First-principles data

DFT-HSE06 predicts that a trigonal Li$_2$BaSrBi$_2$(11$\bar{2}$0) slab (P$\bar{3}$m1, trigonal) (4.9 Å film) has a theoretical smallest direct gap of 1.005 eV.
DFT-HSE06 gives the (110) surface of Sc2InAlN4 (P4/mmm) (6.7 Å film) a theoretical smallest direct gap of 1.379 eV.
DFT-HSE06 gives a trigonal ScAgSe$_2$(10$\bar{1}$0) slab (P$\bar{3}$m1, trigonal) (6.7 Å film) a theoretical smallest direct gap of 2.320 eV.
DFT-PBEsol predicts that a hexagonal InAl$_2$P$_2$As(10$\bar{1}$0) slab (P6$_3$mc, hexagonal) (6.9 Å film) has a theoretical smallest direct gap of 1.104 eV.
DFT-r2SCAN predicts that orthorhombic SrSbO$_2$Cl (Cmcm, orthorhombic) has a theoretical smallest direct gap of 3.627 eV.
HSE12s predicts that a monoclinic Na$_2$Cu$_2$ZrS$_4$(001) slab (C2/m, monoclinic) (6.5 Å film) has a theoretical smallest direct gap of 1.050 eV.
DFT-HSE06 gives a monoclinic RbHgF$_2$Br(110) slab (P2$_1$/m, monoclinic) (7.8 Å film) a theoretical smallest direct gap of 4.010 eV.
HSEsol gives the (110) surface of Pb3ZnSTe3 (Amm2) (10.3 Å film) a theoretical smallest direct gap of 1.580 eV.
HSE06@PBE predicts that a 2D sheet of orthorhombic Ge$_2$SSe (Pmc2$_1$, orthorhombic) (1 layer) has a theoretical smallest direct gap of 1.865 eV. As measured, bulk Ge2SSe (alloy, Pnma) has a smallest direct gap of 1.38 eV (polarised absorption and photoreflectance).
DFT-HSE06 predicts that a monoclinic Cs$_3$Rb$_2$I$_5$(100) slab (C2/m, monoclinic) (7.6 Å film) has a theoretical smallest direct gap of 3.576 eV.
HSEsol predicts that a (010)-oriented film of Cs$_2$Se (about 10 Å thick, with K for the outermost Cs) has a theoretical smallest direct gap of 2.738 eV.
DFT-PBEsol gives the (100) surface of Cs2PbCl2Br2 (I4/mmm) (8.4 Å film) a theoretical smallest direct gap of 2.730 eV.
DFT-HSE06 predicts that a tetragonal AgTaO$_3$(101) slab (6.4 Å film) has a theoretical smallest direct gap of 3.965 eV.
HSE03+SOC predicts that a 2D sheet of monoclinic HfTeSe$_4$ (C2/m, monoclinic) (2 layers) has a theoretical smallest direct gap of 1.033 eV and a hole mass (harmonic mean over directions) of 0.211 m_e.
SG4 predicts that a rhombohedral MgSn$_2$As$_2$(11$\bar{2}$0) slab (R$\bar{3}$m, rhombohedral) (6.1 Å film) has a theoretical smallest direct gap of 0.545 eV.
HISS+SOC predicts that a sheet of BiSbSeTe2 (R-3m) (1 layer) has a theoretical smallest direct gap of 0.826 eV and a hole mass (harmonic mean over directions) of 0.248 m_e.
DFT-PBEsol gives half-Heusler LiMgN a theoretical smallest direct gap of 2.426 eV. In the lab, LiMgN (alloy, Fm-3m) shows a band gap of 3.3 eV.
sX-LDA gives a trigonal KBiS$_2$(10$\bar{1}$0) slab (P$\bar{3}$m1, trigonal) (7.0 Å film) a theoretical smallest direct gap of 2.279 eV. In experiments on bulk KBiS2 (alloy, Fm-3m), the band gap is 1.23 eV (diffuse reflectance).
DFT (LDA) predicts that orthorhombic RbAu$_2$PSe$_4$ (I222, orthorhombic) has a theoretical smallest direct gap of 1.390 eV.
DFT (LDA) gives the (010) surface of BaSiTe3 (P-1) (7.7 Å film) a theoretical smallest direct gap of 1.285 eV.
HISS gives the (010) surface of AgCdInS3 (Cm) (6.1 Å film) a theoretical smallest direct gap of 2.661 eV.
DFT (LDA) gives InSeO3F (#2) a theoretical smallest direct gap of 3.570 eV.
DFT-HSE06 predicts that an orthorhombic Ga$_3$N$_2$P(110) slab (Cmc2$_1$, orthorhombic) (10.2 Å film) has a theoretical smallest direct gap of 2.749 eV.
HISS gives the (100) surface of Zn2SnSiAs4 (I-42m) (14.2 Å film) a theoretical smallest direct gap of 0.972 eV.